At the DFT-r2SCAN level, monoclinic Li<sub>3</sub>Ag<sub>4</sub>AuSi<sub>4</sub>P<sub>8</sub> (P2) shows a calculated energy gap of 0.56 eV.
At the DFT-r2SCAN level, cubic K<sub>3</sub>Ba<sub>4</sub>AgHf<sub>4</sub>Ta<sub>4</sub>O<sub>24</sub> (P-43m) shows a net spin moment of 0.00 μB per atom.
At the DFT-HSE06 level, orthorhombic titanium orthosilicate (Cmc2<sub>1</sub>) shows a calculated minimum direct energy gap of 3.78 eV.
At the r2SCAN+U level, orthorhombic La<sub>2</sub>Cu<sub>2</sub>O<sub>5</sub> (Pbam) shows a crystal density of 7.06 g/cc and a formation energy with respect to competing phases of 33 meV per atom.
At the r2SCAN+rVV10 level, tetragonal Pb<sub>3</sub>SbF<sub>9</sub> (P4/nmm) shows a crystal density of 7.31 g/cc, a formation energy with respect to competing phases of 25 meV per atom and a cohesive energy E<sub>c</sub> of 4.10 eV per atom.
At the HSE06, with r2SCAN's spin-orbit correction level, orthorhombic indium monosulfide (Pnnm) shows a calculated absorber energy bandgap (E<sub>g</sub>) in the photodiode of 2.53 eV.
At the r2SCAN, averaged at 300 K, over all directions level, orthorhombic ordered GeSe<sub>0.5</sub>S<sub>0.5</sub> (Pmc2<sub>1</sub>) shows an avg. m<sub>h</sub>* of 0.63 m_e.
According to r2SCAN+rVV10, Pb3CdTe4 (Pm-3m) has a crystal density of 7.89 g/cc, a formation energy with respect to competing phases of 59 meV per atom, a cohesive energy E<sub>c</sub> of 3.00 eV per atom and an electronic DOS g(E<sub>F</sub>) of 0.07 per eV per atom.
According to r2SCAN+rVV10, K3InSn (Cmc21) has a crystal density of 2.79 g/cc, a formation energy with respect to competing phases of -6 meV per atom, a cohesive energy E<sub>c</sub> of 2.02 eV per atom and an electronic DOS g(E<sub>F</sub>) of 0.11 per eV per atom.
At the DFT-HSE06 level, triclinic BaY<sub>4</sub>Ge<sub>3</sub>Si<sub>2</sub>O<sub>17</sub> (P-1) shows an E<sub>f</sub> of -2.93 eV per atom.
According to r2SCAN+rVV10 with independent particles and HSE06's gap, where absorption reaches 1 per μm, Na2Cu2SeS (Pmmn) has a threshold energy hν for an absorption coefficient of 1 per micron of 1.41 eV.
At the r2SCAN+rVV10 with independent particles and HSE06's gap, where absorption reaches 1 per μm level, trigonal GaPHI (P3m1) (remark: 1.35 eV above the gap) shows a threshold energy hν for an absorption coefficient of 1 per micron of 2.71 eV.
At the DFT-r2SCAN level, monoclinic Sc<sub>2</sub>Ti<sub>2</sub>N<sub>3</sub> (C2/m) shows a second-highest principal plasma energy divided by the highest of 0.86, a fraction of incident solar radiation absorbed by a flat surface of 50 %, a visible light transmission (VLT) at 200 nm film thickness of 0.00 %, a plasmonic FOM (−Re ε/Im ε) at 555 nm of 0.00, an optical reflectivity at a wavelength of 555 nm of 48 % and an absolute reflectance anisotropy between polarizations at 555 nm of 12 points.
According to r2SCAN+rVV10, rhombohedral AgNbN<sub>2</sub> (R-3m) has a crystal density of 7.12 g/cc, a formation energy with respect to competing phases of 237 meV per atom and a cohesive energy E<sub>c</sub> of 5.41 eV per atom.
According to DFT-r2SCAN, Be6RuO8 (P-42m) has a mean atomic volume of 8.2 Å³/atom.
In experiments on CuInSeS (alloy, I-42d), the band gap is 1.2 eV. According to DFT-HSE06, orthorhombic CuInSeS (Pmm2) has a calculated energy gap of 0.89 eV.